DFT results

formula	symmetry	case	theory	result	expt.
15R-zinc monosulfide	R3m	-	PET-OMat-S (machine-learned potential)	average volume per atom 20.2 A^3/atom	volume 19.85 Å³/atom (15-layer polytype, diffraction)
MgInAlO4	R3m	+2% uniaxial strain along [1-100]	r2SCAN	strain energy per atom 2.536 meV per atom; applied uniaxial stress (σ > 0 for tension) 3.679 GPa	-
ordered Cd0.5Zn0.5Te	R3m	-	PBEsol	computed energy gap 0.71 eV	-
β-copper monobromide	-	-	CHGNet 0.3.0+D3(BJ) (machine-learned potential)	average volume per atom 21.9 A^3/atom	volume 23.77 Å³/atom (diffraction)